Calculations on the (11-20) surface of PtNiCuAl2 in P3m1 (4.1 Å film) with DFT-PBE (remark: doubtful: it includes the strain energy of another functional's geometry) yield a surface energy per unit area of 1.37 J/m². Calculations on Al4MgZnO8 in No. 216 with DFT-PBE yield an incompressibility of 186 GPa. Calculations on diarsenic triselenide in No. 12 with PBE+D3(BJ) yield a mean atomic volume of 22.8 A^3/atom. Experimentally, it has a volume of 23.13 Å³/atom (diffraction). Calculations on the (110) surface plane of Li3Cl2I in No. 139 (13.7-Å-thick slab) with DFT (LDA) yield an electron affinity (EA) of 1.81 eV. Calculations on In4AlSb5 in Cm with hybrid DFT (HSE06) yield a calculated lowest direct band-gap energy E_dir of 0.639 eV. With r2SCAN+D3(BJ), we obtain for a neutral Te vacancy (next to 2 Bi) in BiSb3Te6 in No. 8 (30-atom host supercell) a mean radial shift ⟨Δr⟩ of the defect's first neighbours (negative if inward) of -0.218 Å and a largest displacement magnitude among host-lattice atoms of 0.317 Å. With DFT-PBE, we obtain for ordered SnS1.25Se0.75 in No. 160 a second-order elastic constant C13 of 14.70 GPa, a second-order elastic constant C33 of 70.84 GPa, a second-order elastic constant C44 of 19.08 GPa and an isotropic Poisson ratio (VRH) of 0.235. Calculations on Cd3ZnTeS3 in R3m with Stillinger-Weber (force field) yield a VRH shear modulus G of 34.01 GPa, a VRH Young's modulus of 86.16 GPa, a highest Γ-point phonon frequency of the simulation cell of 402.0 1/cm, a ΔE_mix vs. P-43m Cd3ZnTe4 and P-43m Cd3ZnS4 of 34.51 meV per atom, an isotropic Poisson ratio (VRH) of 0.267 and a longitudinal wave velocity of the polycrystalline aggregate of 4.592 km s⁻¹.